DFT results

VOI (Pmmn) / r2SCAN+rVV10 / bulk modulus K: 44 GPa
BaFe₂S₄ (Cccm) / HSE / theoretical VBM–CBM gap: 2.60 eV
WN2 (P42nm), no spin / r²SCAN / volume per atom: 11.7 Å3/atom [experiment: WN2 (R-3m): volume 13.18 Å³/atom (diffraction)]
CrGa (R-3m) / GGA-PBEsol / net magnetization: 0.11 μ_B/atom
ZrNbMoS₅ (Cmcm) / r2SCAN+rVV10 / volume per atom: 18.6 Å3/atom
Cd₄TeSeS₂ (I4̄2m) / derived from AFQMC on cohesion (with the RPA's size correction) / correlation energy contribution to cohesion: 1.08 eV atom⁻¹
Nb3C3Sb (P4mm) / r²SCAN / density: 7.72 g/cm3 / formation energy ΔEcp relative to the most competing phases: 700 meV/atom / E_coh: 6.23 eV atom⁻¹ / density of states at the Fermi energy: 0.58 per eV per atom
SrHoCuFeO5 (P4mm) / r2SCAN+U (remark: 4f levels left out) / theoretical direct gap Eg^dir: 1.33 eV
Sr₂MgIn₂N₄ (P6̄m2) / r²SCAN / formation energy from the elements: -0.46 eV atom⁻¹
Ca₂TiSe₄ (Pbca) / r²SCAN / formation energy from the elements: -1.75 eV atom⁻¹
V₂Cr₃Si (P3̄m1), spin-unpolarized / r²SCAN / formation energy from the elements: -0.11 eV atom⁻¹
Ge2MoS7 (P21/m) / r2SCAN+rVV10 / formation energy from the elements: -0.37 eV atom⁻¹
Sn₂MoTe₅ (P1̄) / r2SCAN+rVV10 / volume per atom: 30.0 Å3/atom
AuGe₂BO₆ (P1) / r²SCAN / density: 6.53 g/cm3 / formation energy ΔEcp relative to the most competing phases: 55 meV/atom / E_coh: 5.13 eV atom⁻¹ / density of states at the Fermi energy: 0.01 per eV per atom
GaTiO₃ (Cmcm) / r2SCAN+U / volume per atom: 10.7 Å3/atom
Ra₆Bi₂O₁₁ (C2/c) / HSE / theoretical direct gap Eg^dir: 2.91 eV
La2ZnO4 (P4/nmm) / r²SCAN / formation energy from the elements: -3.05 eV atom⁻¹
Mn₂SnSiO₆ (I2₁2₁2₁) / r2SCAN+U+rVV10 / density: 5.08 g/cm3 / formation energy ΔEcp relative to the most competing phases: 16 meV/atom
Li3GeS2 (P2/m) / r²SCAN / net magnetization: 0.00 μ_B/atom
Sr₂Ga₂O₅ (Pbca) / r2SCANh / formation energy from the elements: -2.61 eV atom⁻¹
NbMn₃Os (P2₁) / r²SCAN / formation energy from the elements: -0.01 eV atom⁻¹
CaSi₂Sb (P2₁) / r²SCAN / volume per atom: 25.7 Å3/atom
Li2CrO3 (Fddd), transition: Néel / HSE06 fit to orders, Monte Carlo / T_N (HSE06, fit to magnetic configurations): 44 K
Cr₅Sn (C2/m) / r²SCAN / net magnetization: 0.00 μ_B/atom
Ag2PbCdO4 (C2/m), start: HSE06 / G₀W₀@HSE06 with spin-orbit coupling / energy margin of the class assignment at the G0W0 level: 1.64 eV / E_inv (G0W0, negative for inverted bands): 1.64 eV
ZnIn₂P₂Te (Pmn2₁) / r2SCAN+rVV10 / formation energy from the elements: -0.41 eV atom⁻¹
wurtz-stannite Cu₂CdSiS₄ / HSE06 with spin-orbit coupling / ΔEg (smallest vertical gap minus band gap, HSE06 with SOC): 0.00 eV / HSE06 band gap reduction due to spin-orbit coupling: 0.01 eV
La2NiO5 (Pc) / r2SCAN+U / formation energy from the elements: -2.65 eV atom⁻¹
FeVO3 (R-3) / r2SCANh / energy gap at the r²SCANh level: 1.02 eV / minimum direct gap minus fundamental gap from r2SCANh: 0.23 eV
KSrV₂O₅F (P4/mmm) / r²SCAN / maximum local magnetic moment: 0.76 μ_B / magnetization: 0.00 T / unsigned degree of spin polarisation at EF: 0.00 % / energy gain of the FM state over the most stable alternative spin configuration: -56 meV per magnetic atom
Ta₁₄NbRh (Cmmm) / r²SCAN / net magnetization: 0.00 μ_B/atom
VPd₄Cu₃ (Im3̄m) / r²SCAN / volume per atom: 13.6 Å3/atom